Compound & Symmetry & observed & Theory & Remark & Result \\
\hline
monoclinic Mn$_2$Fe$_3$F$_{15}$ & No. 5 & - & a study of an altermagnet's splitting in HSE06 (with r²SCAN+U's k-mesh correction) & from a coarse k-mesh & average altermagnetic splitting ⟨ΔE⟩ from HSE06 0.147 eV \\
CaBi3 & Pm-3m & band gap = 0 eV (a metal, no gap) & r2SCAN & - & theoretical band gap 0.0 eV \\
rhombohedral YPaO$_4$ & No. 166 & - & HSE06 & - & theoretical min. direct gap 4.95 eV \\
cubic Li$_2$BeF$_4$ & No. 227 & Li2BeF4 (R-3): formation enthalpy = -2273 kJ/mol (298 K, Kubaschewski's thermochemical tables) & HSE06 & - & E$_f$ -3.2 eV/atom \\